MACE-MPA-0 (machine-learned potential) predicts that CoGa2(100) surface (space group I4/mmm) (5.9 Å film) has a surface energy of 1.1 J/m².
DFT (r2SCAN) gives a neutral Ge vacancy (site 9 of 14) in SnGe14Si (space group R3m) (48-atom cell) a mean outward shift of the defect site's first shell of neighbours of -0.324 Å and a largest shift of a host atom of 0.352 Å.
TASK predicts that a two-dimensional structure of Sb2SSe2 (space group R3m) (2 layers) has a calculated band gap of 0.9 eV. As measured, Sb2SSe2 (alloy, Pnma) has a band gap of 1.25 eV (nanostructure, optical absorption).
DFT-PBEsol gives Rh5AgIn4(101) surface (space group P4/mmm) (6.2 Å film) a surface energy of 2.0 J/m².
hybrid DFT (HSE06) predicts that KBiSeTe (space group R3m) has a calculated smallest direct gap of 1.951 eV.
HISS predicts that dihafnium silicide(100) surface (space group I4/mcm) (6.5 Å film) has a density of states within about 0.2 eV of the Fermi level of 0.446 states/eV per atom.
DFT-PBEsol gives K2PdNiH6 (space group P-3m1) a density of states within about 0.4 eV of the Fermi level of 0.116 states/eV per atom.
HISS gives La2Pd4AgGa3 (space group P-4m2) (remark: doubtful: the k-mesh, or the interpolation on it, may be too coarse) a density of states within about 0.4 eV of the Fermi level of 0.431 states/eV per atom.
DFT (r2SCAN) gives a Zn-on-Ag substitution (Zn_{Ag}) (site 3 of 3) in Ag3Cu (space group P4/nmm) (1 in 24) a density of states within about 0.4 eV of the Fermi level of 0.283 states/eV per atom.
DFT (r2SCAN) predicts that TaRhNiCu(100) surface (space group I-4m2) (7.6 Å film) has a surface energy of 2.7 J/m².
hybrid DFT (HSE06) predicts that Ta4WMn5(110) surface (space group P4/mmm) (8.5 Å film) (remark: doubtful: it includes the strain energy of another functional's geometry) has a surface energy of 3.6 J/m².
DFT (LDA) gives LaNiRuGe2(100) surface (space group I-4m2) (10.2 Å film) a work function of 3.9 eV.
mBEEF predicts that Y2VAsO8 (space group I-4m2) has a volume of 13 Å³ per atom.
WC predicts that a neutral Al-on-Ca antisite in CaAgAl6 (space group P4/mmm) (32-atom cell) has a density of states within about 0.4 eV of the Fermi level of 0.289 states/eV per atom.
DFT (r2SCAN) predicts that AuZn4Ga(110) surface (space group P4/mmm) (9.7 Å film) has a surface energy of 0.5 J/m².
DFT (r2SCAN) predicts that InAl4As2Sb3(010) surface (space group Cm) (6.4 Å film) has a surface energy of 0.7 J/m².
DFT-PBEsol gives TiTa2W4 (space group C2/m) a lowest optical phonon at the zone centre (negative if imaginary) of 110.1 cm⁻¹.
PBEsol+DMFT predicts that a Ta-on-W substitution (Ta_{W}) in WRh3 (space group P63/mmc) (1 in 6) has a largest lasting moment of a d shell in the paramagnet of 0.096 μB and a largest instantaneous moment of a d shell of 1.278 μB.
DFT-PBEsol predicts that a neutral vacant Ni site (Va_{Ni}) in Sc5Ni2Bi (space group I4/mcm) (32-atom cell, from the pure elements) has a formation energy of 1.9 eV.
DFT (r2SCAN) predicts that a Ga-on-Zn substitution (Ga_{Zn}) in TiNbZn4 (space group F-43m) (1 in 16) has a lattice constant a of 7.067 Å, a mean distance from the doped site to its 6 nearest neighbours of 2.531 Å and a change in volume per atom of 0.166 %.
SOGGA predicts that MnP-type palladium monogermanide(110) surface (6.1 Å film) has a density of states within about 0.2 eV of the Fermi level of 0.480 states/eV per atom.
r²SCAN+rVV10 predicts that a two-dimensional structure of PbSnSe2 (remark: doubtful) has an electron affinity of 5.0 eV.
MS-PBEl predicts that La2Ni3Pd4 (space group Fmmm) has a density of states within about 0.4 eV of the Fermi level of 0.901 states/eV per atom.
DFT-PBEsol predicts that Pt8Ag (space group P-31m) has a volume of 15 Å³ per atom.